Simulation summary

Q: What does r²SCAN give for TiFeCoSi (space group Fm$\bar{3}$m, No. 225)?
A: The V/N is 11.6 A^3/atom.

Q: What does r2SCAN+rVV10 give for BiAl2O5 (space group Pnnm)?
A: The magnetization M is 0.00 μB per atom.

Q: What does PBEsol+DMFT at 600 K, paramagnetic give for BaVSi$_{2}$O$_{6}$ (space group I4/m, No. 87) (double counting: following, bands: pbesol, kelvin: 600)?
A: The paramagnetic bandgap E$_{g}$ calculated with DMFT is 0.0 eV, the maximum single-axis long-lived local moment of the paramagnetic phase from DMFT is 2.44 μ_B and the largest equal-time local moment along one axis in DMFT is 2.67 μ_B.

Task: estimate the r2SCAN+rVV10 result for SrCr$_{2}$Te$_{4}$ (space group Imma, No. 74).
Answer: V/N 29.6 A^3/atom

Q: What does r2SCAN+rVV10 give for MgCoTe$_{3}$ (space group C2/m, No. 12)?
A: The V/N is 24.9 A^3/atom.

Task: estimate the r²SCAN result for Co$_{3}$Ni$_{24}$Ge$_{5}$ (space group Pm$\bar{3}$m, No. 221).
Answer: V/N 10.9 A^3/atom

Task: estimate the r²SCAN result for HfZr$_{2}$N$_{4}$ (space group Pnma, No. 62).
Answer: volumetric mass density 7.93 g/cc, formation energy ΔE$_{cp}$ relative to the most competing phases 29 meV/atom and crystal binding energy relative to isolated atoms 7.07 eV/atom

Task: estimate the HSE06 result for CuZnGaSe$_{2}$S (space group C222, No. 21).
Answer: calculated energy gap 1.65 eV

Task: estimate the r²SCAN result for c-Zr3N4 (space group I-43d).
Answer: enthalpy of formation -1.75 eV/atom

Q: What does r²SCAN give for MgF$_{2}$ (space group Cmcm, No. 63)?
A: The enthalpy of formation is -3.67 eV/atom.
In experiments on MgF2 (rutile, P42/mnm), the formation enthalpy is -1124 kJ/mol.

Q: What does r²SCAN give for a (112)-oriented Mn$_{3}$Ir surface (space group I4/mmm, No. 139)?
A: The E$_{surf}$ is 2.05 J m-2.

Q: What does HSE06 give for LiCd$_{2}$InTe$_{4}$ (space group I$\bar{4}$2m, No. 121)?
A: The calculated E$_{g}$ (direct) is 1.95 eV, the volumetric mass density is 5.19 g/cc and the formation energy ΔE$_{cp}$ relative to the most competing phases is 0 meV/atom.

Q: What does r2SCAN+rVV10 give for K$_{3}$NbTe$_{4}$ (space group I$\bar{4}$3m, No. 217)?
A: The magnetization M is 0.00 μB per atom.

Q: What does r2SCAN+rVV10 give for the (001) surface of La2O2Se (space group I4/mmm) (remark: may be polar)?
A: The E$_{surf}$ is 2.11 J m-2.

Q: What does r²SCAN give for Sr$_{2}$TaP$_{2}$ (space group Pmmn, No. 59)?
A: The enthalpy of formation is -1.00 eV/atom.

Task: estimate the r2SCAN+rVV10 result for LaScC$_{2}$ (space group P1, No. 1) (no spin).
Answer: volumetric mass density 5.29 g/cc, crystal binding energy relative to isolated atoms 6.26 eV/atom and DOS at E$_{F}$ 0.082 per eV per atom

Q: What does HSE06 give for delafossite CuAlO$_{2}$ (space group R$\bar{3}$m, No. 166) (no spin)?
A: The V/N is 10.0 A^3/atom.
As measured, CuAlO2 (R-3m) has a volume of 10.04 Å³/atom (diffraction).

Q: What does r²SCAN give for CaOs$_{2}$O$_{6}$ (space group Pmc2$_{1}$, No. 26)?
A: The magnetization M is 0.00 μB per atom.

Task: estimate the r²SCAN result for ScGeBO$_{5}$ (space group P$\bar{1}$, No. 2).
Answer: magnetization M 0.00 μB per atom

Task: estimate the r2SCAN+rVV10 result for a (100)-oriented defect chalcopyrite ZnGa$_{2}$Se$_{4}$ surface.
Answer: E$_{surf}$ 0.66 J m-2

Q: What does r²SCAN give for La$_{5}$Ni$_{2}$As (space group P4/mmm, No. 123)?
A: The calculated energy gap is 0.00 eV.

Task: estimate the r²SCAN result for CaAlO$_{2}$ (space group P2$_{1}$/c, No. 14).
Answer: enthalpy of formation -2.93 eV/atom

Task: estimate the r2SCAN+rVV10 result for YAl$_{3}$S$_{6}$ (space group R$\bar{3}$m, No. 166).
Answer: volumetric mass density 2.96 g/cc, formation energy ΔE$_{cp}$ relative to the most competing phases 257 meV/atom, crystal binding energy relative to isolated atoms 4.71 eV/atom and DOS at E$_{F}$ 0.25 per eV per atom

Task: estimate the r²SCAN result for Cu$_{2}$GeO$_{5}$ (space group R$\bar{3}$m, No. 166).
Answer: largest atomic magnetic moment 0.87 μ_B, magnetic polarization J 0.00 T and min(E$_{non}$-FM) − E$_{FM}$ -158 meV per magnetic atom